Simulation summary

Crystal & Space group & Case & Theory & Computed E$_{g}$ [eV] & expt. \\
\hline
CdAgCl3 & P-31m & on the lattice of MgAgCl3 & GGA-PBEsol & 2.29 & - \\
AlPSi & #160 & - & DD-PBE0 & 1.62 & - \\
Al5Ge & Cmmm & - & WC & 0.00 & - \\
YTiPdCu & F-43m & - & HSE & 0.00 & - \\
YLuZnIn intermetallic & #119 & - & HSE & 0.00 & - \\
rubidium tantalum niobium oxide (Rb$_{4}$Ta$_{3}$NbO$_{12}$) & #229 & - & DFT-LDA & 1.79 & - \\
Hf3ZrTi2Au3Cu3 & Cmm2 & +1.2% uniaxial strain along [001] & r²SCAN & 0.00 & - \\
zinc-blende magnesium telluride & - & - & B3LYP & 3.72 & band gap 3.5 eV (quoted in the Experimental column of Table 1) \\